{"formula": "LiYS2", "sg": "R-3m", "xc": "LDA", "volume [Å³ per atom]": 19.0}
{"formula": "wurtzite magnesium selenide", "sg": "P63mc", "case": "under an applied pressure of 3 GPa", "xc": "PBEsol", "remark": "without LO-TO splitting", "highest zone-center phonon frequency [cm⁻¹]": 309}
{"formula": "B1 lithium chloride", "case": "(110)-plane biaxial strain: -3%", "xc": "r2SCAN", "volume [Å³ per atom]": 15.8, "expt.": "unstrained LiCl (Fm-3m): volume = 17.00 Å³/atom (diffraction)"}
{"formula": "InGaP2", "sg": "R-3m", "xc": "AM05", "volume [Å³ per atom]": 18.3}